DFT results

[DFT-HSE06] rhombohedral B₇NP₆ (space group R3), using the B₇NAs₆ cell parameters: calculated lowest direct bandgap = 3.459 eV
[WC] cubic Cr₄VZr (space group F-43m): density of states N(E) averaged over approximately EF ± 0.4 eV = 0.908 states/eV per atom
[DFT-r2SCAN] orthorhombic Pd₄La₂MgLi₃ (space group C222): mass density = 6.191 g/cc, average nearest-neighbour interatomic distance = 2.773 Å, lattice constant a = 5.610 Å, unit-cell edge length b = 12.76 Å, unit cell dimension c = 5.610 Å, average distance from Mg to its 8 nearest neighbors = 2.747 Å
[DFT-r2SCAN] monoclinic Al₂Ti₅ (space group C2/m): lattice constant a = 9.376 Å, unit-cell edge length b = 3.872 Å, unit cell dimension c = 6.435 Å, mass density = 4.197 g/cc, average nearest-neighbour interatomic distance = 2.797 Å, conventional unit-cell parameter β = 96.47 degrees
[PET-MAD-S 1.6 (machine-learned potential)] hexagonal InSc₄B₂S (space group P-6m2): average volume per atom = 18.5 Å³/atom
[HISS+SOC] rhombohedral AlAuSr₂ (space group R3m): density of states N(E) averaged over approximately EF ± 0.2 eV = 0.618 states/eV per atom, mean Fermi speed = 4.604 10⁵ m/s
[MACE-MPA-0 (machine-learned potential)] monoclinic Zn₂Mg₂OTe₃ (space group Cm) (remark: without LO-TO splitting): ω_max(Γ) = 547 cm⁻¹
[PET-MAD-S 1.6+D3(BJ) (machine-learned potential)] hexagonal Al₃P₂As (space group P6₃mc) (remark: without LO-TO splitting): ω_max(Γ) = 484 cm⁻¹
[DFT-HSE06] Sr2BaIn (space group P4mm), on the lattice of Sr2BaAl: lowest optical phonon frequency at Γ (imaginary shown as negative) = 51.24 cm⁻¹
[SevenNet-l3i5 (machine-learned potential)] rhombohedral Be₃HgS₃Te (space group R3m): bulk elastic modulus = 19 GPa
[DFT-PBEsol] monoclinic AuCuTlRbI₄ (space group C2): enthalpy of formation = -0.67 eV atom⁻¹
[DFT-HSE06] tetragonal HgAg₂GeTe₄ (space group I-42m), ε_biax = +1.5% in the (100) plane: calculated Eg = 0.19 eV
[DFT (LDA)] Ga2PN (space group P4/mmm) (remark: doubtful: the cell and its end members may not have kept one structure): energy relative to the composition-weighted average of GaN and GaP in their Fm-3m forms = 408.1 meV/atom
[DFT-HSE06] trigonal YLa₂O₃ (space group P-3m1), ε_biax = -1.2% in the (0001) plane (remark: without LO-TO splitting): ω_max(Γ) = 398 cm⁻¹
[DFT-r2SCAN] tetragonal NiIr₅ (space group P4/mmm), ε_biax = -2% in the (110) plane: out-of-plane strain ε⊥ for the (110) orientation = 1.650 %
[DFT-r2SCAN] inverse perovskite SnCa₃O, ε_biax = +1.5% in the (111) plane (remark: without LO-TO splitting): ω_max(Γ) = 287 cm⁻¹
[DFT-PBEsol] rhombohedral Zn₄HgTe₅ (space group R3m), -1.5% [1-100] uniaxial strain: lowest optical phonon frequency at Γ (imaginary shown as negative) = 20.30 cm⁻¹
[MACE-MPA-0 (machine-learned potential)] Au3N (space group Pm-3m): elastic constant C11 = 107.9 GPa, elastic constant C12 = 50.66 GPa, elastic constant C44 = -0.59 GPa
[DFT-HSE06] orthorhombic GaIn₂Ir₃Hf₃Mg₃ (space group Imm2): calculated Eg = 1.24 eV
[revTPSS] rhombohedral Zn₃CdSe₄ (space group R3m): calculated lowest direct bandgap = 1.025 eV [experiment: Zn3CdSe4 (alloy, F-43m): band gap 2.46 eV (film, 15 K, photoluminescence)]
[DFT-PBEsol] monoclinic Y₂Si₂S₇ (space group C2/m): lowest optical phonon frequency at Γ (imaginary shown as negative) = -157.3 cm⁻¹, mean clamped-ion dielectric constant = 6.360, directionally averaged long-wavelength refractive index = 2.522
[PET-OMat-S (machine-learned potential)] Al2O3 (space group P63/mmc), at 8 GPa: average volume per atom = 9.0 Å³/atom [experiment: Al2O3 (R-3c) at ambient pressure: volume 8.47 Å³/atom (diffraction)]
[DFT-PBEsol] monoclinic Y₂LaCs₃S₆ (space group Cm): average volume per atom = 29.2 Å³/atom
[DFT-r2SCAN] monoclinic YNbO₄ (yttrium niobate) (space group P2/c), +2.4% [100] uniaxial strain: average volume per atom = 12.3 Å³/atom [experiment: unstrained YNbO4 (C2/c): volume 12.36 Å³/atom (diffraction)]
[DFT-PBEsol] LuO2 (space group C2/m): static εr = 11.0
[MS0] tetragonal Ga₂CuPd₄Y (space group P4/mmm) (remark: doubtful: it includes the strain energy of another functional's geometry): enthalpy of formation = -0.63 eV atom⁻¹
[DFT-HSE06] rhombohedral Ge₃Si₇ (space group R3m), ε_biax = +0.75% in the (0001) plane: out-of-plane strain ε⊥ for the (0001) orientation = -0.286 %
[DFT-HSE06] cubic MgCaRb₂F₆ (space group Fm-3m), under an applied pressure of 4.5 GPa: average volume per atom = 14.6 Å³/atom
[PET-MAD-S 1.6 (machine-learned potential)] tetragonal Pt₄Sb (space group I4/m): enthalpy of formation = -0.13 eV atom⁻¹
[DFT-r2SCAN] rhombohedral MoV₃O₆ (space group R3) (remark: doubtful): lattice constant a = 4.965 Å, unit cell dimension c = 14.35 Å, mass density = 5.607 g/cc, average nearest-neighbour interatomic distance = 1.970 Å
[DFT-HSE06] Sb2CrO2Te3 (space group I4/mmm): magnetic moment = 0.37 μ_B/atom
[DFT-HSE06] tetragonal Al₃PSb₂ (space group I-4m2), under an applied pressure of 1.5 GPa: calculated Eg = 1.51 eV